r2SCAN+rVV10 gives H2LaO4Yb in Pm (-2.4% biaxial strain parallel to (100), zero out-of-plane strain) (remark: 4f levels left out) a calculated lowest direct band-gap energy E_dir of 4.457 eV.

PBEsol+DMFT gives delafossite CoO2Pd (applied [1-100]–[0001] shear of +2.4%) a maximum long-time d-shell magnetic moment in the paramagnetic phase of 0.065 μ_B, a max. d-shell μ_inst of 1.034 μ_B and a QP mass enhancement of 1.226.

MACE-MPA-0 (machine-learned potential) gives Ba2BrClCuO2 in I4mm a bulk modulus K of 43 GPa.

r2SCAN-L predicts that C10H4Br4N2 in Cc (pressurized to 4 GPa) (remark: doubtful) has a harmonic average of the effective mass of holes over crystal directions of 5.531 m_0.

DFT (LDA) predicts that Ni5Pd3 in P4/mmm has a calculated VBM–CBM gap of 0.00 eV.

hybrid DFT (HSE06) gives C2Mo2N4Nb3V in Cm a formation enthalpy of -0.61 eV/atom.

TASK predicts that C3HClTe3 in P2_1/c (pressurized to 6 GPa) has a calculated VBM–CBM gap of 0.75 eV.

Experiment gives PbSe0.5Te0.5 (alloy, Fm-3m) a band gap of 0.3 eV (300 K, optical gap). HSE12 predicts that ordered PbSe0.5Te0.5 in P4/mmm has a calculated VBM–CBM gap of 0.68 eV.

hybrid DFT (HSE06) predicts that Fe4PdPt3 in C2/m (remark: doubtful: it includes the strain energy of another functional's geometry) has a formation enthalpy of -0.46 eV/atom.

rev-vdW-DF2 predicts that ordered AsGaS1.5Te1.5 in R3m (+1% (0001) biaxial strain) (remark: doubtful: the average over energy may be far from the value at the Fermi level itself, and can even change the other way) has a DOS within ~0.2 eV of E_F of 0.168 states/eV per atom.

DFT (r2SCAN) gives 4H-Ag in P6_3/mmc (-1% [11-20] uniaxial strain) a ⟨ε_⊥⟩ of 0.387 %.

DFT (r2SCAN) predicts that AlCNi2Ru in P4/mmm has a mean atomic volume of 11.2 Å³ per atom.

AM05 predicts that NScZr2 in P6_3/mmc has a calculated VBM–CBM gap of 0.00 eV.

Experiment gives Ni (Fm-3m) an ordered moment of 0.6 μB (for Ni, reduced to saturation at 0 K). DFT (r2SCAN) predicts that Ni in Im-3m has a DOS within ~0.2 eV of E_F of 1.383 states/eV per atom, a mean magnitude of the group velocity on the Fermi surface of 3.102 10⁵ m/s, a spin polarization near the Fermi level of -79.15 % and a maximum local spin moment of 0.663 μ_B.

DFT (r2SCAN) predicts that NaBe4Sb3 in R-3m has a mean atomic volume of 20.3 Å³ per atom.

DFT (r2SCAN) predicts that CaGeO3 wollastonite in P-1 (+0.8% biaxial strain in the (001) plane) has an effective mass of electrons of 0.45 m_0.